Simulation summary

Task: estimate the PBEsol result for Ba2VSbO6 (P4/mmm, No. 123).
Answer: net magnetization 0.14 μB/atom

Task: estimate the r2SCAN result for RbAgNiF5 (Imma).
Answer: net magnetization 0.12 μB/atom

As measured, unstrained FeCr2S4 (spinel, Fd-3m) has a saturation moment per atom of 0.214 μB.
Q: What does PBEsol give for spinel FeCr2S4 (Fd-3m) (-1.5% biaxial strain in the (001) plane) (remark: not the ground state)?
A: The net magnetization is 1.38 μB/atom.

Task: estimate the HSEsol result for Rb2MnF6 (Fm-3m, No. 225).
Answer: net magnetization 0.33 μB/atom

Q: What does LDA give for IrRuCo2 (P4/mmm, No. 123)?
A: The net magnetization is 0.35 μB/atom.

In the lab, unstrained Fe2AlB2 (orthorhombic Fe2AlB2 type, Cmmm) shows a saturation moment per atom of 0.5 μB (powder, SQUID magnetometry).
Q: What does r2SCAN give for Fe2AlB2 MAB phase (+1.6% biaxial strain in the (001) plane)?
A: The net magnetization is 0.59 μB/atom.

Q: What does r2SCAN give for LiScNi2O4 (P4/nmm)?
A: The net magnetization is 0.00 μB/atom.

Q: What does PBEsol give for Ta2CrC2 (R-3m)?
A: The net magnetization is 0.27 μB/atom.